DFT results

| Crystal | Space group | Case | Theory | Result | experiment |
|---|---|---|---|---|---|
| CaMnBi₂ | P4/nmm, #129 | -3% equibiaxial strain in (110) | GGA-PBEsol | electronic DOS in a window of about ±0.2 eV centered on the Fermi energy 0.401 states/eV per atom; maximum spin magnetic moment on a single atom 3.549 Bohr magnetons; E(ε) − E(0) 15.78 meV per atom; mean in-plane stress σ∥ (positive = tensile) -3.116 GPa | CaMnBi2 (P4/nmm): ordered moment 3.73 μB (for Mn, at 10 K, by neutron diffraction, on a powder) |
| fluorite-type platinum dialuminide | - | - | GGA-PBEsol | average volume per atom 17.3 Å^3/atom | volume 17.20 Å³/atom (diffraction) |